First-principles data

1. Sr2Mg3H10 (C2/m): DFT-r2SCAN computed energy gap 3.44 eV
2. MgMnTi2O6 (magnesium manganese titanium oxide) (R3): DFT-r2SCAN computed energy gap 1.88 eV
3. ordered Cd0.5Zn0.5Te (I-42d): r2SCANh mean atomic volume 31.6 Å³/atom
4. Fe3GaSi2 (iron gallium silicide) (P2_12_12_1): DFT-r2SCAN magnetization M 0.74 μ_B/atom
5. La3ZnO6 (lanthanum zinc oxide) (Cmc2_1): DFT-r2SCAN magnetization M 0.10 μ_B/atom
6. intermetallic Cs3Bi (Fm-3m): DFT-r2SCAN formation energy -0.49 eV atom⁻¹
7. Bi2NiO6 (bismuth nickel oxide) (P4_2/mnm): r2SCAN+U magnetization M 0.00 μ_B/atom
8. Co4Ga3Ge (cobalt gallium germanide) (Im-3m): DFT-r2SCAN formation energy -0.12 eV atom⁻¹
9. Cu3AsTe4 (I-42m): r2SCAN+rVV10 mean atomic volume 26.1 Å³/atom
10. intermetallic CaMg2Bi2 (P-3m1): r2SCAN+rVV10 magnetization M 0.00 μ_B/atom
11. Zr3NbC4 (R-3m): DFT-r2SCAN magnetization M 0.00 μ_B/atom
12. Co3Al2Ge2 (cobalt aluminum germanide) (Immm): PBEsol+DMFT at 600 K with a fixed double counting magnetic-ion share of the DMFT DOS at the gap edge where that share is smaller (0 if gapless or if a wide band sets the gap) 0.00 %
13. Y5Al3C4 (P4/mbm), (310) surface: DFT-r2SCAN γ_surf 1.57 J m-2
14. Ca2As3 (calcium arsenide) (P2/c), (001) facet: DFT-r2SCAN (remark: perhaps lowered by a distortion) γ_surf 0.62 J m-2
15. intermetallic Y3Cu9Al2 (Immm), (011) facet: DFT-r2SCAN γ_surf 1.35 J m-2
16. LiCa2Ge2 (lithium calcium germanide) (C2/m): DFT-r2SCAN formation energy -0.64 eV atom⁻¹
17. RbHTeO3 (P-1): DFT-r2SCAN formation energy -1.36 eV atom⁻¹
18. WSeS (P-3m1): DFT-HSE06 computed energy gap 1.30 eV [expt.: WSeS (P3m1): optical gap 1.9 eV (film, 1 layer, 0 K, photoluminescence)]
19. Co2Ge (Pnma), compare: mixture: RPBE against the same mixture relaxed again RPBE formation energy with respect to the mixture of competing phases 16 meV atom⁻¹
20. NaZr2Te4 (sodium zirconium telluride) (P2/m): DFT-r2SCAN mean atomic volume 31.7 Å³/atom
21. aeschynite-type WCrYO6: DFT-r2SCAN mass density 6.79 g/cm^3, energy relative to competing phases -19 meV atom⁻¹, cohesion energy 6.50 eV atom⁻¹
22. Al5TaN6 (aluminum tantalum nitride) (C2/m): DFT-r2SCAN bulk modulus B 269 GPa
23. intermetallic Y3Co3Ga8 (Immm): PBEsol+DMFT at 600 K with a fixed double counting, paramagnetic DMFT gap in the paramagnetic phase 0.0 eV, DMFT mass enhancement 1.62, DMFT electronic specific heat coefficient per formula unit 38.1 mJ/(mol K²), maximum root-mean-square z component of the instantaneous local moment in DMFT 1.57 μ_B, largest long-time local moment (z component, paramagnetic DMFT) 0.71 μ_B
24. Tl4GeS4 (Cc): a photovoltaic cell's simulation (drift-diffusion, with HSE06's gap and AMSET on r2SCAN's bands) open-circuit photovoltage under laser excitation at 405 nm 1.78 V
25. CdCu2SiS4 (Pmn2_1), light: 520, lifetime: 1, gap: G0W0, bands: semilocal: G0W0@r2SCAN, with r2SCAN's spin-orbit correction computed band-gap energy (Eg) in the PV cell 1.89 eV [expt.: band gap 2.45 eV (wurtz-stannite, 300 K, indirect)]
26. SrMg3H8 (strontium magnesium hydride) (Pm-3m): DFT-r2SCAN mean atomic volume 10.6 Å³/atom
27. intermetallic YCuAl (P-62m): the RPA on formation and cohesion (on r2SCAN's orbitals) compound formation energy from RPA total energies -0.52 eV atom⁻¹, atomisation energy per atom within the random phase approximation (RPA) 4.11 eV atom⁻¹
28. intermetallic ThSc2 (R-3m): DFT-r2SCAN mass density 6.56 g/cm^3, energy relative to competing phases 33 meV atom⁻¹, cohesion energy 4.62 eV atom⁻¹, density of states at the Fermi level 1.35 per eV per atom
29. Na3AsS4 (I-43m), (411) facet: r2SCAN+rVV10 (remark: may be polar) γ_surf 0.57 J m-2
30. intermetallic ThNi2In2 (P4/nmm): DFT-r2SCAN mass density 9.67 g/cm^3, energy relative to competing phases 109 meV atom⁻¹, cohesion energy 4.33 eV atom⁻¹, density of states at the Fermi level 0.90 per eV per atom
31. chalcopyrite SnCdP2 (I-42d): r2SCAN+rVV10 shear modulus μ 31 GPa, tensile modulus 81 GPa
32. Hf2TiO6 (hafnium titanium oxide) (P4_2/mnm): DFT-r2SCAN magnetization M 0.00 μ_B/atom